Compound & Symmetry & Theory & Remark & Average volume per atom [Å³ per atom] & experimental value \\
\hline
TiO2 & P3221 & PBE & - & 20 & TiO2 (P42/mnm): volume 10.38 Å³/atom (diffraction) \\
ordered Ba1.5Sr0.5Bi & Immm & PBEsol & - & 42 & - \\
ordered Zr0.5Ti0.5GeSi & C2 & PBE & - & 16 & - \\
Ge5Sn2C5 & Pm & PBEsol & - & 16 & - \\
BaSe2 & C2/c & r²SCAN+D3(BJ) & - & 33 & volume 33.10 Å³/atom (diffraction) \\
ordered LiTa0.5Nb0.5O3 & R3 & SCAN & - & 11 & - \\
Ti2GeO6 & C222 & MACE-MPA-0 (machine-learned potential) & - & 19 & - \\
4H-Ba0.5Sr0.5MnO3 & - & PBE & not the ground state & 13 & - \\
Zn6STe5 & P1 & r2SCAN & - & 27 & - \\
Zn2PI & R3m & PBEsol & - & 25 & - \\
zinc-blende SnC & F-43m & LDA & - & 15 & - \\
SrSnS3 & Pnma & r2SCAN & - & 23 & - \\
Na2CdS2 & Ibam & PBEsol & - & 23 & - \\
Co & Fm-3m & PBEsol & - & 10 & volume 11.13 Å³/atom (291 K, diffraction) \\
Y2TiNiO6 & P21/c & PBE & - & 11 & - \\
ordered Ga0.5Al0.5As & Pmn21 & MACE-MPA-0+D3(BJ) (machine-learned potential) & - & 23 & - \\